Calculated properties

MACE-MPA-0 (machine-learned potential) gives Mg5ZnO6 (magnesium zinc oxide) (No. 8) a formation energy of -2.58 eV per atom.
WC gives CdP2 (cadmium phosphide) (No. 98) (sheared by +4.5% between the [110] and [001] axes) a mean electron effective mass of 0.33 electron masses.
PBE0@PBE predicts that a nanosheet of BN has an ionization potential of 7.02 eV.
Measurements on EuMg2Sb2 (P-3m1) find a volume of 29.49 Å³/atom (diffraction). MACE-MPA-0 (machine-learned potential) gives EuMg2Sb2 (P-3m1) a volume of 29.7 Å³ per atom.
GFN1-xTB (tight binding) predicts that ordered GaP0.5As0.5 (No. 156) (biaxially strained by +1.6% in the (0001) plane) has an energy relative to the unstrained cell of 5.107 meV/atom and a mean in-plane stress, positive in tension of 2.142 GPa.
In experiments on MoSSe (Janus 2H-type monolayer, P3m1), the highest zone-centre phonon is 441 cm⁻¹ (monolayer, 298 K, Raman). SevenNet-l3i5+D3(BJ) (machine-learned potential) predicts that MoSSe (No. 187) (under uniaxial strain of +1% in the [0001] direction, other dimensions fixed) (remark: without LO-TO splitting) has a highest zone-center phonon frequency of 462 cm⁻¹.
PBEsol predicts that AlAsIn2Sb2 (No. 156) (biaxially strained by -1.6% in the (0001) plane) has a volume of 29.9 Å³ per atom.
Measurements on C (P63/mmc) find a C44 of 4.6 GPa (graphite) and a Poisson's ratio of 0.31 (graphite, polycrystal, 298 K, isotropic graphite, extrapolated to zero porosity). optB88-vdW predicts that graphite (C) (No. 194) has an elastic constant C44 of 8.12 GPa and a Poisson's ratio (Hill average) of 0.211.
GFN1-xTB (tight binding) gives AsGa3P2 (No. 44) (fixed In3P2As cell) a shear modulus (Hill average) of 25.95 GPa, a Young's modulus (Hill average) of 59.43 GPa, a Poisson's ratio (Hill average) of 0.145, a longitudinal speed of sound in a polycrystal of 4.199 km/s, a transverse speed of sound in a polycrystal of 2.706 km/s and an elastic Debye temperature of 294.7 K.
PET-OMat-S (machine-learned potential) gives LiAu2H6 (lithium gold hydride) (No. 150) an elastic constant C44 of 27.49 GPa, a Poisson's ratio (Hill average) of 0.279, a longitudinal speed of sound in a polycrystal of 3.234 km/s, a transverse speed of sound in a polycrystal of 1.791 km/s and an elastic Debye temperature of 281.1 K.
PBE gives TiMoN (I41md) a volume of 12.2 Å³ per atom.
PET-OMat-S (machine-learned potential) gives BN3ScY (No. 156) a formation energy of -0.60 eV per atom.
PET-OMat-S (machine-learned potential) gives ordered Hf0.25Zr0.25Ti0.5Si2 (No. 38) (biaxially strained by +1% in the (001) plane) a volume of 15.7 Å³ per atom.
LDA predicts that Sn2Ge3Si3 (P3m1) (remark: doubtful) has an elastic constant C44 of 38.67 GPa, a Poisson's ratio (Hill average) of 0.256, a Vickers hardness (empirical estimate) of 6.197 GPa, a longitudinal speed of sound in a polycrystal of 5.115 km/s, a transverse speed of sound in a polycrystal of 2.930 km/s and an elastic Debye temperature of 338.7 K.
PBEsol predicts that Rb3Ca2Cl7 (rubidium calcium chloride) (No. 139) (biaxially strained by +2% in the (110) plane) has a strain normal to the (110) plane of -1.719 %.
PBEsol predicts that the Mn-Co-Pt compound MnCoPt6 (No. 166) has a volume of 14.6 Å³ per atom.